First-principles data

- Mg$_{4}$Ge$_{4}$Te$_{3}$SSe$_{4}$ in P1, #1: r²SCAN volume 25 Å³/atom
- tantalum tungsten selenide TaW$_{3}$Se$_{8}$ in Pmm2, #25: optPBE-vdW volume 22 Å³/atom
- Nb4AlC3 in P63/mmc: r²SCAN volume 13 Å³/atom
- intermetallic MnFe$_{5}$Ga$_{4}$ in P4/mmm, #123: SevenNet-l3i5 (machine-learned potential) volume 12 Å³/atom
- zirconium germanide ZrGe$_{2}$ in P6$_{2}$22, #180: rev-vdW-DF2 volume 18 Å³/atom; vs lab value: ZrGe2 (Cmcm): volume = 17.78 Å³/atom (diffraction)
- intermetallic TiNi$_{2}$Pt in P4/mmm, #123, -3% (001) biaxial strain: GGA-PBEsol volume 12 Å³/atom
- rubidium potassium phosphide RbKP$_{6}$ in I422, #97: GGA-PBEsol volume 31 Å³/atom
- TaMo$_{3}$Se$_{7}$Te in P3m1, #156: rev-vdW-DF2 volume 21 Å³/atom